Simulation summary

According to WC, a sheet of TaMoS2Se2 has a WF of 5.04 eV. According to LAK, orthorhombic Pb$_{2}$HfTiO$_{6}$ in Pmm2, #25 (remark: doubtful: it includes the strain energy of another functional's geometry) has a heat of formation of -2.80 eV per atom. At the GGA-PBE level, alpha-potassium borohydride in F$\bar{4}$3m, #216 (ε_[110] = -2%, uniaxial) shows a crystal density of 1.198 g/cm3, a mean nearest-neighbor separation of 1.491 Å, a shortest B–X distance (X in the first shell) of 1.229 Å, a longest B–X distance (X = first-shell neighbor) of 1.230 Å and a mean strain normal to the load axis of 0.535 %. In experiments on unstrained KBH4 (cubic, F-43m), the density is 1.178 g/cm³. At the GGA-PBE level, monoclinic LiFeP$_{2}$O$_{7}$ (lithium iron(III) pyrophosphate) in P2$_{1}$, #4 (ε_[001] = -1%, uniaxial) (remark: not the ground state) shows a unit-cell edge length a of 4.934 Å, a b-axis lattice constant of 8.269 Å, a lattice parameter c of 6.972 Å, a crystal density of 2.914 g/cm3, a mean nearest-neighbor separation of 1.613 Å and a shortest P–X distance (X in the first shell) of 1.520 Å. Experiment gives LiFeP2O7 (P21) a = 4.809, b = 8.057, c = 6.928 Å (neutron powder diffraction, on the paper's own axes). According to GW (G0W0@PBE), GaAl3O6 in R3 has a computed E$_{gap}$ of 7.31 eV. As measured, GaAl3O6 (alloy, R-3c) has a band gap of 7.88 eV (film, XPS energy-loss onset). According to GGA-PBE, hcp platinum has a crystal density of 20.66 g/cm3, a mean nearest-neighbor separation of 2.758 Å, a unit-cell edge length a of 2.758 Å, a lattice parameter c of 4.762 Å and a mean Pt-site bond distance (CN = 12) of 2.811 Å. Experiment gives Pt (native platinum, Fm-3m) a density of 21.5 g/cm³. According to GGA-PBE, SnGe2SiO8 in P2 has an ε(0) of 15.7. According to GGA-PBE, monoclinic Ga$_{6}$AlN$_{7}$ in C2/m, #12 (-0.5% (100) biaxial strain) (remark: doubtful) has a harmonic average of the effective mass of holes over crystal directions of 0.728 mₑ. At the GGA-PBE level, orthorhombic NiPb$_{2}$ in Pnnm, #58 shows a bulk modulus B of 47 GPa. According to PBE0@PBE, monoclinic HfGe$_{2}$SiO$_{8}$ in Pm, #6 has a computed E$_{gap}$ of 4.46 eV. According to GGA-PBE, InBN2 in P-4m2 (+0.5% uniaxial strain along [110]) has a frequency of the lowest Γ-point optical mode (negative values denote imaginary frequencies) of 238.6 cm^-1. According to rev-vdW-DF2, WHfSe4 in P3m1 has a volume per atom of 22.7 Å³ per atom. According to rev-vdW-DF2, trigonal Ge$_{2}$BiGaS$_{5}$ in P3m1, #156 (under 3 GPa) has a volume per atom of 20.0 Å³ per atom. At the PET-OMat-S (machine-learned potential) level, CsGaS$_{2}$-mC16 (ε_[010] = +1%, uniaxial) shows a volume per atom of 33.3 Å³ per atom. When unstrained CsGaS2 (C2/c) is measured, the volume is 30.83 Å³/atom (diffraction). According to GGA-PBE, YSc3AlN5 in R3m has a frequency of the lowest Γ-point optical mode (negative values denote imaginary frequencies) of 109.0 cm^-1. At the PBE+D3 level, fluorite-type barium fluoride shows a frequency of the lowest Γ-point optical mode (negative values denote imaginary frequencies) of 172.4 cm^-1, a ⟨ε$_{∞}$⟩ of 2.354, a directionally averaged long-wavelength refractive index of 1.534 and a n$_{e}$ − n$_{o}$ of 0.000. When it is measured, the electronic permittivity is 2.16 and the refractive index is 1.458 (at 4000 nm). At the PET-OMat-S (machine-learned potential) level, cubic HfC (hafnium carbide) in Fm$\bar{3}$m, #225 (lattice parameters set to HfN values) shows a bulk modulus B of 314 GPa. Experimentally, unstrained HfC (rock salt, Fm-3m) has a bulk modulus of 243 GPa (single crystal, from measured single-crystal elastic constants). At the r²SCAN level, trigonal ordered ZnS$_{0.625}$Se$_{0.375}$ in P3m1, #156 (-2% (0001) biaxial strain) shows a unit-cell edge length a of 3.802 Å, a lattice parameter c of 25.74 Å, a crystal density of 4.743 g/cm3, a mean nearest-neighbor separation of 2.343 Å, a shortest Zn–X distance (X in the first shell) of 2.316 Å and a longest Zn–X distance (X = first-shell neighbor) of 2.448 Å. According to GGA-PBEsol, MoAsBr in P-6m2 (remark: doubtful: it includes the strain energy of another functional's geometry) has a heat of formation of -0.06 eV per atom. At the GGA-PBE level, a sheet of WTe$_{2}$ (tungsten ditelluride) (biaxially strained in plane by +2%) shows a mean density of states in a window of roughly ±0.2 eV centred on E$_{F}$ of 0.145 states/eV per atom. At the Stillinger-Weber (force field) level, orthorhombic CdHg$_{2}$ZnTe$_{4}$ in Pmm2, #25 (ε_[001] = +2.4%, uniaxial) shows a strain energy per atom of 2.104 meV atom⁻¹ and a uniaxial normal stress (compression negative) of 0.878 GPa. According to GFN1-xTB (tight binding), rhombohedral Ga$_{5}$P$_{2}$As$_{2}$Sb in R3m, #160 (remark: without LO-TO splitting) has a highest phonon wavenumber at q = 0 (without LO–TO splitting) of 321 cm^-1. According to rev-vdW-DF2, cubic tantalum carbide ([111] axis strained by +2%, remaining dimensions unchanged) has a mean density of states in a window of roughly ±0.2 eV centred on E$_{F}$ of 0.328 states/eV per atom, a Fermi velocity averaged over the Fermi surface of 9.236 10⁵ m/s, a strain energy per atom of 7.163 meV atom⁻¹ and a uniaxial normal stress (compression negative) of 10.49 GPa. At the LAK level, wurtzite aluminum phosphide shows a VRH shear modulus G of 55.09 GPa, a polycrystalline Young's modulus (Hill) of 137.3 GPa, a c$_{11}$ of 171.1 GPa, a c$_{12}$ of 57.79 GPa and a c$_{13}$ of 40.36 GPa.